Calculated properties

## Al8P5Sb3 in Pm, #6, +0.75% biaxial strain parallel to (010)
PBEsol results
volume: 23.6 Å³/atom

## CdZn4Se4Te in R3m, +0.8% biaxial strain in the (11-20) plane
SOGGA results
volume: 24.5 Å³/atom

## CaScTiPt2 in I-4m2
SCAN+rVV10 results
volume: 20.7 Å³/atom

## A15 V3Au in Pm-3n, #223
r²SCAN results
volume: 14.2 Å³/atom
measured: V3Au (Pm-3m): volume = 15.57 Å³/atom (diffraction)

## magnesium orthogermanate in Imma, #74, at 8 gigapascals
r²SCAN+SOC results
volume: 9.8 Å³/atom
measured: Mg2GeO4 (Fd-3m) at ambient pressure: volume = 10.01 Å³/atom (diffraction)

## gallium phosphide in P-6m2, #187
PET-OMAD-S (machine-learned potential) results
volume: 17.1 Å³/atom
measured: GaP (F-43m): volume = 20.24 Å³/atom (diffraction)

## V5Ru in Cmmm, #65, -0.75% biaxial strain parallel to (100)
SG4 results
volume: 12.9 Å³/atom

## LaSc2Br3At6 in Cm
LDA results
volume: 36.9 Å³/atom

## HfAu4 in I4/m, #87
PBEsol results
volume: 17.4 Å³/atom

## Cs2NaAlCl6 in Fm-3m, #225
r²SCAN results
volume: 27.1 Å³/atom

## Ta8AlGaGe2 in P422, #89
HISS+SOC results
volume: 16.6 Å³/atom

## LiGaSiSe4 in I-4
PBEsol results
volume: 24.2 Å³/atom

## lead dioxide in Pnnm, #58, at 1.5 gigapascals
MACE-MPA-0 (machine-learned potential) results
volume: 14.6 Å³/atom
measured: PbO2 (P42/mnm) at ambient pressure: volume = 13.88 Å³/atom (diffraction)

## Hf3As4 in I-43d, #220
r²SCAN results
volume: 19.0 Å³/atom

## yttrium scandate in Imma, #74
vdW-DF3-opt1 results
volume: 12.4 Å³/atom

## La2ZnGa in Pmm2
HSE06 results
volume: 26.9 Å³/atom

## Sc3AsSe3Te3 in R3m, #160
r²SCAN+D3(BJ) results
volume: 26.4 Å³/atom

## GaAl2N3 in P-3m1, #164, uniaxial [11-20] strain of +1%
PBEsol results
volume: 8.7 Å³/atom

## VRh in P2/m, #10, +2% biaxial strain parallel to (001)
PBEsol results
volume: 13.5 Å³/atom
measured: unstrained VRh (P4/mmm): volume = 13.58 Å³/atom (diffraction)

## InSe in F-43m
r²SCAN+D3(BJ) results
volume: 34.0 Å³/atom

## LiMgTlO3 in Imm2, #44
MACE-MPA-0+D3(BJ) (machine-learned potential) results
volume: 11.1 Å³/atom

## CaI2 in P-62m
PBEsol results
volume: 33.1 Å³/atom

## TaRuCo in P63/mmc, +3% uniaxial strain along [0001]
HSE06 results
volume: 13.7 Å³/atom

## Ir5Ru in P4/mmm, #123
SevenNet-l3i5 (machine-learned potential) results
volume: 14.4 Å³/atom